First-principles data

According to r2SCAN+rVV10, Cu2SiSe3 in Cc has a volume of 20.4 A^3/atom.

According to r2SCAN+U, TiV2O5 in C2/c has a volume of 10.5 A^3/atom.

At the r²SCAN level, Ni2Ir in I4/mmm shows a volume of 12.0 A^3/atom.

At the rev-vdW-DF2 level, 1T-palladium ditelluride shows a volume of 24.7 A^3/atom. In the lab, PdTe2 (P-3m1) shows a volume of 23.90 Å³/atom (113 K, diffraction).